According to DFT (r2SCAN), NaBiNb2S4 (R-3m) (wavelength: 633, thickness: 10) has a lowest plasma energy ħω_p over all polarisations of 0.83 eV, a width of the transparency window above the lowest plasmon of 0.00 eV, a spectral reflectance at 633 nm of 43 %, a negative of the ratio of the real to the imaginary part of the permittivity at 633 nm of 0.00, a lightness L* of 69 and a red–green coordinate a* of 5.

According to optB86b-vdW, Ta2NbS6 (P-31m) has an average volume per atom of 19.2 Å^3/atom.

At the DFT (r2SCAN) level, Na3BaSrN (P-3m1) shows a formation energy per atom of -0.32 eV per atom.

At the r2SCAN+rVV10 level, TlPb2BiTe4 (C2/m) (remark: without LO-TO splitting) shows a maximum zone-center phonon frequency (no LO-TO splitting) of 114 cm-1.

At the DFT (r2SCAN) level, Tl4Al3Ge3O12Cl (P21) shows a magnetization M of 0.00 μB/atom.

At the r2SCAN+rVV10 level, Zn4SbPI2 (R3m) shows a magnetization M of 0.00 μB/atom.

Measurements on Ba2BiNbO6 (double perovskite, R-3) find a band gap of 2.8 eV (film, 300 K, UV-vis-NIR absorption). At the an optimally tuned hybrid with spin-orbit coupling level, Ba2BiNbO6 (R-3) shows a calculated energy band gap of 3.03 eV.

According to DFT (r2SCAN), K3TlF4 (Pm-3m) has an average volume per atom of 19.7 Å^3/atom.

According to r2SCAN+D4, antimony sulfochloride (Pm) has a density ρ of 3.62 g/cc and a decomposition energy ΔE_d (compound minus competing phases) of 78 meV per atom.

According to PBEsol, Reuss's bound at 300 K, tantalum dihydride (P63mc) has a bulk modulus in the Reuss approximation at 300 K calculated with the PBEsol functional of 179 GPa.

When K2SO4 (Pnma) is measured, the volume is 15.22 Å³/atom (100 K, diffraction). According to DFT (r2SCAN), dipotassium sulfate (Fddd) has an average volume per atom of 16.8 Å^3/atom.

At the r2SCAN, for the best-conducting or the mean polarisation level, Mg3Pd (Fm-3m) (remark: above a zero of ε1 at 1.91 eV that is too damped to count) shows a first plasmon energy E_p (best-conducting or mean polarisation) of 12.04 eV.

At the r2SCAN+rVV10 level, potassium tetrabromogallate (Ama2) shows a magnetization M of 0.00 μB/atom.

According to PBE, from the optical spectrum, CsAu2Bi2 (I4/mmm) (wavelength: 1550, thickness: 10) has a plasma frequency of the conduction electrons of 3.21 eV.

Measurements on KI (Fm-3m) find a band gap of 6.0 eV (rocksalt). According to G0W0 with spin-orbit coupling, rocksalt potassium iodide has a calculated energy band gap of 6.27 eV.

According to linear response in PBEsol, NaIn2 (Imma) has an electron-phonon coupling parameter λ_el-ph of 0.83.

According to DFT (r2SCAN), CuZn2GaS4 (I-4) has a calculated E_g^dir of 1.64 eV.

At the DFT (r2SCAN) level, CsV3O6(SeO3)2 (P63) shows an electronic dielectric constant of 4.21, a frequency of the lowest Γ-point optical mode of 49 cm-1, a maximum phonon frequency ω_max at Γ (with NAC) of 974 cm-1 and an average polar-mode frequency ⟨ω⟩ of 142 cm-1.

In experiments on HgTe (zincblende, F-43m), the band gap is 0.0 eV (298 K, zero-gap, direct). At the hybrid DFT (HSE06) level, cinnabar mercury(II) telluride shows a calculated energy band gap of 0.96 eV.

According to DFT (PBEsol), UIrGa5 (P4/mmm) has a calculated energy band gap of 0.00 eV.

According to DFT (r2SCAN), Sr4Pt4GeP3 (R3) has an average volume per atom of 22.4 Å^3/atom.

According to linear response in r2SCAN, Rh3BiH (Pm-3m) has an electron-phonon coupling parameter λ_el-ph of 0.45.

In experiments on Sb2O3 (orthorhombic, Pccn), the optical gap is 3.3 eV. According to hybrid DFT (HSE06), antimony sesquioxide (Iba2) has a calculated E_g^dir of 3.18 eV.

At the r2SCAN+rVV10 level, LiAuSe (Cmcm) (remark: without LO-TO splitting) shows a maximum zone-center phonon frequency (no LO-TO splitting) of 386 cm-1.

According to hybrid DFT (HSE06), BaGaSbO (Cmcm) has a calculated energy band gap of 0.49 eV.

According to DFT (PBE), ScSiBr (P-3m1) has an average volume per atom of 24.7 Å^3/atom.

According to r2SCAN+rVV10, BaGe2H (P4/nmm) has an average volume per atom of 21.6 Å^3/atom.

According to an independent-particle absorption spectrum (r2SCAN, shifted to HSE06's gap), MgTa2O3N2 (C2/m) has a refractive-index anisotropy at 589 nm of 0.674, a real refractive index (589 nm) of 2.59 and a calculated absorption onset relative to the band gap of 0.08 eV.

At the DFT (r2SCAN) level, SrTl3 (I4/mmm) shows an average volume per atom of 30.6 Å^3/atom.

At the r2SCAN, of the electrons alone, at long wavelengths level, WOBr3 (C2/m) shows a birefringence of 0.646 and a refractive index n of 2.507.

At the DFT (r2SCAN) level, CuSi4P3 (R3m) shows a magnetization M of 0.00 μB/atom.

According to r2SCAN+D4, Al(SH)S (Pm) has a calculated E_g^dir of 4.31 eV.